DFT results

Crystal, Symmetry, System, expt., Method, Remark, Result
rhombohedral ordered Mg0.5Zn0.5GeO3, "R3, #146", "Sb at the Ge position (Sb_Ge) (site 1 of 2), 1 in 8", -, PBEsol, -, a 5.039 Å; c 13.89 Å; average of the 6 shortest interatomic distances from the doping site 2.066 Å; atomic volume change ΔΩ/Ω0 3.244 %
NiGe, -, "(100) film, about 8 Å thick", -, PBEsol, -, a 3.430 Å; b-axis length 5.745 Å; ⟨dNN⟩ 2.349 Å; thickness between the outermost atoms 7.211 Å
tetragonal Ru2IrCo, "I4/mmm, #139", -, -, PBE, -, a 3.723 Å; c 7.608 Å; ρ 14.28 g/cm^3; ⟨dNN⟩ 2.632 Å; minimum atomic pair distance r_min 2.632 Å
L10 NiFe, "P4/mmm, #123", -, "a = 2.533, c = 3.582 Å (tetrataenite, X-ray diffraction); NiFe (tetrataenite, P4/mmm): density 8.275 g/cm³ (calculated from cell)", PBE, -, a 2.518 Å; c 3.572 Å; ρ 8.397 g/cm^3; ⟨dNN⟩ 2.518 Å; minimum atomic pair distance r_min 2.518 Å
rhombohedral ordered CdS0.75Se0.25, "R-3m, #166", "As at the S position (As_S) (site 2 of 2), 1 in 12", -, PBEsol, -, a 3.856 Å; c 38.09 Å; average of the 6 shortest interatomic distances from the doping site 2.741 Å; atomic volume change ΔΩ/Ω0 0.694 %
SnSiO4, Pmn21, -, -, PBE, -, a 2.986 Å; b-axis length 9.185 Å; c 4.474 Å; ρ 5.705 g/cm^3; ⟨dNN⟩ 1.874 Å; average distance between Si and its 6 nearest neighbours 1.855 Å
hexagonal NbS2, "P63/mmc, #194", -, "a = 3.33, c = 11.95 Å (X-ray diffraction), density 4.41 g/cm³ (hexagonal)", PBE+D3(BJ), -, a 3.300 Å; c 11.49 Å; ρ 4.813 g/cm^3; ⟨dNN⟩ 2.463 Å; average spacing between adjacent layers 5.744 Å
fcc Pb, -, -, "a = 4.949 Å (fcc), density 11.4 g/cm³ (fcc, 293 K)", PBEsol, -, a 4.933 Å; ρ 11.46 g/cm^3; ⟨dNN⟩ 3.488 Å; minimum atomic pair distance r_min 3.488 Å
TiN, -, "O at the N position (O_N), 1 in 16", -, PBEsol, -, a 4.209 Å; average of the 6 shortest interatomic distances from the doping site 2.196 Å; atomic volume change ΔΩ/Ω0 0.310 %
orthorhombic ordered Zr0.75Ti0.25O2, "Fmm2, #42", -, -, r2SCAN, -, a 7.135 Å; b-axis length 7.136 Å; c 10.46 Å
Na2MoO4, I41/amd, "Mn substituting for Na, 1 in 8", -, r2SCAN, -, a 6.368 Å; c 8.920 Å; average of the 6 shortest interatomic distances from the doping site 2.177 Å; atomic volume change ΔΩ/Ω0 -2.545 %
monoclinic ordered SnGe0.5Si1.5N4, "Pm, #6", "C at the N position (C_N) (site 6 of 8), 6.25% C", -, PBE, -, a 8.155 Å; b-axis length 3.131 Å; c 8.297 Å; average of the 3 shortest interatomic distances from the doping site 1.967 Å; atomic volume change ΔΩ/Ω0 1.131 %
rhombohedral ordered Na0.5Li0.5Ta0.5Nb0.5O3, "R3, #146", -, -, PBEsol, -, a 5.281 Å; c 14.85 Å
MoSSe, -, two-dimensional (2D) nanosheet, -, PBE, -, a 3.249 Å; thickness between the outermost atoms 3.232 Å
hexagonal FeCo3, "P-6m2, #187", -, -, PBEsol, -, a 2.454 Å; c 8.066 Å
gray antimony (Sb), -, -, "a = 4.307, c = 11.273 Å (trigonal), density 6.69 g/cm³ (300 K)", PBEsol, -, a 4.324 Å; c 11.04 Å; ρ 6.785 g/cm^3; ⟨dNN⟩ 2.933 Å; minimum atomic pair distance r_min 2.933 Å
trigonal ordered Sn0.25Ge0.375Si0.375, "P3m1, #156", "As at the Ge position (As_Ge) (site 3 of 3), 1 in 12", -, PBEsol, -, a 4.108 Å; c 13.43 Å; average of the 4 shortest interatomic distances from the doping site 2.592 Å; atomic volume change ΔΩ/Ω0 0.257 %
cubic Mg2Ge, -, "As at the Ge position (As_Ge), 1 in 8", -, PBEsol, -, a 6.362 Å; average of the 8 shortest interatomic distances from the doping site 2.822 Å; atomic volume change ΔΩ/Ω0 0.042 %
tetragonal VTaC2, "P4/mmm, #123", -, -, PBEsol, -, a 3.054 Å; c 4.299 Å; ρ 10.60 g/cm^3; ⟨dNN⟩ 2.150 Å; minimum atomic pair distance r_min 2.150 Å
monoclinic CoGe, -, -, "a = 11.65, b = 3.807, c = 4.945 Å (on the paper's own axes), density 8.24 g/cm³ (Ni3Sn4 type, pycnometric)", PBE, -, a 11.71 Å; b-axis length 3.759 Å; c 4.929 Å; ρ 8.161 g/cm^3; ⟨dNN⟩ 2.397 Å; conventional-cell β 99.36 degrees
orthorhombic WVO4, "Cmmm, #65", "N at the O position (N_O) (next to 2 V and 1 W), 1 in 16", -, PBEsol, not the ground state, a 6.589 Å; b-axis length 6.760 Å; c 2.801 Å; average of the 3 shortest interatomic distances from the doping site 1.885 Å; atomic volume change ΔΩ/Ω0 0.231 %
orthorhombic ordered W0.75Mo0.25Te2, "Pmm2, #25", "Bi at the Te position (Bi_Te) (site 3 of 4), 1 in 16", -, r2SCAN+D3(BJ), -, a 3.539 Å; b-axis length 14.21 Å; c 6.099 Å; average of the 3 shortest interatomic distances from the doping site 2.860 Å; atomic volume change ΔΩ/Ω0 0.288 %
Cu2InAlO4, C2/m, "Cl substituting for O (next to 1 Al, 1 Cu and 2 In), 6.25% Cl", -, PBEsol, -, a 11.54 Å; b-axis length 3.044 Å; c 5.567 Å; average of the 4 shortest interatomic distances from the doping site 2.547 Å; atomic volume change ΔΩ/Ω0 3.075 %
Sb2Se3, -, two-dimensional (2D) nanosheet, -, PBE, -, a 4.037 Å; b-axis length 10.60 Å; thickness between the outermost atoms 5.805 Å
KCoO2, Cmme, "Sr substituting for K, 1 in 8", -, PBEsol, -, a 5.310 Å; b-axis length 5.307 Å; c 7.772 Å; average of the 5 shortest interatomic distances from the doping site 2.517 Å; atomic volume change ΔΩ/Ω0 -1.328 %
chalcopyrite CuGaS2, -, -, "a = 5.35, c = 10.46 Å (chalcopyrite, 298 K), density 4.4 g/cm³ (gallite, calculated from lattice constants, X-ray cell)", PBE, -, a 5.373 Å; c 10.63 Å; ρ 4.270 g/cm^3; ⟨dNN⟩ 2.316 Å; minimum atomic pair distance r_min 2.314 Å
rhombohedral Mg2BeZn2S5, "R3m, #160", -, -, PBEsol, -, a 3.785 Å; c 47.00 Å
trigonal ordered CuS0.5Se0.5, "P3m1, #156", -, -, PBE, -, a 3.886 Å; c 17.12 Å
WMoS2Te2, P3m1, -, -, rev-vdW-DF2, -, a 3.349 Å; c 13.10 Å
Ba2YInTe5, P21, "Sb substituting for Te (next to 2 Y), 1 in 20", -, r2SCAN, -, a 4.577 Å; b-axis length 14.31 Å; c 10.49 Å; average of the 2 shortest interatomic distances from the doping site 3.091 Å; atomic volume change ΔΩ/Ω0 0.077 %
trigonal GaSb, "P3m1, #156", "Ge at the Ga position (Ge_Ga), 1 in 18", -, r2SCAN, -, a 4.350 Å; c 7.117 Å; average of the 4 shortest interatomic distances from the doping site 2.705 Å; atomic volume change ΔΩ/Ω0 1.084 %
Zr3CN2, P-1, "O substituting for N (site 1 of 3), 1 in 8", -, PBEsol, -, a 3.249 Å; b-axis length 5.631 Å; c 8.581 Å; average of the 6 shortest interatomic distances from the doping site 2.347 Å; atomic volume change ΔΩ/Ω0 0.024 %